DFT results

optB88-vdW predicts that beta-Nb2N (P-31m) (remark: doubtful: it includes the strain energy of another functional's geometry) has a formation energy of -1.05 eV atom⁻¹. When it is measured, the formation enthalpy is -255.6 kJ/mol, or -0.8832 eV/atom (298.15 K, combustion bomb calorimetry).
MACE-MPA-0 (machine-learned potential) predicts that Pt₂Al₃ (No. 164) (-2.4% biaxial strain parallel to (0001), zero out-of-plane strain) has an elastic strain energy of 22.09 meV atom⁻¹ and an average in-plane normal stress (+ tensile, − compressive) of -9.768 GPa.
DFT (r2SCAN) gives In3SbP2 (I-4m2) a wavenumber of the lowest-lying optical phonon at the Brillouin zone centre (negative if imaginary) of 45.58 cm-1.
SCAN predicts that rubidium hexafluorogermanate (No. 164) (remark: doubtful) has a harmonic average of the effective mass of holes over crystal directions of 9.023 m0.
DFT-LDA predicts that CoCdB₂ (No. 38) (at 2.5 gigapascals) has an electronic density of states near the Fermi level (within about 0.2 eV) of 0.537 states/eV per atom and an average band velocity magnitude at E_F of 3.020 10⁵ m/s.
DFT (PBEsol) predicts that strontium zirconate (No. 63) has a theoretical E_g of 3.53 eV.
PET-MAD-S 1.6 (machine-learned potential) predicts that Cd₂SeTe (No. 166) has a V/N of 25.5 Å³/atom.
PBE+U gives NaCoGe₃O₈ (No. 7) a cell length a of 8.582 Å, a b of 5.038 Å, a cell parameter along the c axis of 12.30 Å and a lattice parameter β (conventional cell) of 131.5 °.
PBE+D3(BJ) gives MgCd₂HgTe₄ (No. 8) a theoretical E_g of 0.59 eV.
PET-OMAD-S (machine-learned potential) gives AuZn₃ (No. 221) a V/N of 14.5 Å³/atom. As measured, AuZn3 (Pm-3n) has a volume of 15.43 Å³/atom (diffraction).
GFN1-xTB (tight binding) gives Ga5AlN6 (P3m1) (-3.6% biaxial strain in the (10-10) plane, other dimensions held) an elastic strain energy of 26.78 meV atom⁻¹ and an average in-plane normal stress (+ tensile, − compressive) of -10.04 GPa.
DFT (r2SCAN) predicts that Sr₂TiRuO₆ (No. 123) ((100)-plane biaxial strain: +3.6%) has an electronic density of states near the Fermi level (within about 0.2 eV) of 0.144 states/eV per atom, a degree of spin polarisation around E_F of -62.27 %, a maximum site-projected spin moment of 1.435 μB, an elastic strain energy of 34.42 meV atom⁻¹ and an average in-plane normal stress (+ tensile, − compressive) of 12.19 GPa.
rigid-ion Morse (force field) gives rutile GeO2 (P42/mnm) (-4.5% uniaxial strain along [001]) a V/N of 9.2 Å³/atom. Measurements on unstrained GeO2 (P42/mnm) find a volume of 9.22 Å³/atom (diffraction).
PET-OMat-S (machine-learned potential) predicts that Bi₂VAsO₈ (No. 82) (+1.6% biaxial strain parallel to (110), zero out-of-plane strain) has an elastic strain energy of 5.754 meV atom⁻¹ and an average in-plane normal stress (+ tensile, − compressive) of 4.144 GPa.
DFT (r2SCAN) gives InGa₂P₂As (No. 156) (at 6 gigapascals) a V/N of 21.3 Å³/atom.
DFT (PBE) predicts that MoNbRu₂ (No. 139) (under +1.8% shear between [001] and [110]) has an electronic density of states near the Fermi level (within about 0.2 eV) of 1.213 states/eV per atom, an average band velocity magnitude at E_F of 4.498 10⁵ m/s, an elastic strain energy of 1.799 meV atom⁻¹ and a stress in shear of 1.972 GPa.